How well do first-principles methods describe Ca2Ag7 (Cmcm)?

### Formation energy
| source | value | notes |
|---|---|---|
| DFT (r2SCAN) | -0.22 eV/atom | calculated |
| DFT (PBE) | -0.244 eV/atom | calculated |
| PET-OMat-S (machine-learned potential) | -0.244 eV/atom | calculated |
| measured | -169.2 kJ/mol, or -0.1948 eV/atom | formation enthalpy, Yb2Ag7 type, orthorhombic, solution calorimetry |
| measured | -169 kJ/mol, or -0.195 eV per atom | formation enthalpy, by solution calorimetry |